First-principles data

formula & space group & method & bulk modulus [GPa] & experimental value \\
\hline
cubic VReFeSi & F-43m, No. 216 & r²SCAN & 285 & - \\
tetragonal HfCd & P4mm, No. 99 & r²SCAN & 88 & - \\
orthorhombic BaNb$_2$O$_4$ & Pbcm, No. 57 & r²SCAN & 153 & - \\
Sr3Nb2O7 & I4/mmm & r²SCAN & 158 & - \\
tetragonal perovskite TiSnO3 & P4mm & r2SCAN+U & 75 & TiSnO3 (R-3): bulk modulus = 23 GPa (synchrotron powder diffraction in a diamond anvil cell to 19 GPa) \\
monoclinic SmYV$_2$O$_6$ & P2$_1$/m, No. 11 & r²SCAN & 198 & - \\
trigonal FeNiGa & P-3m1, No. 164 & r²SCAN & 168 & - \\
tetragonal CsRuIrAs$_2$ & I-4m2, No. 119 & r²SCAN & 54 & - \\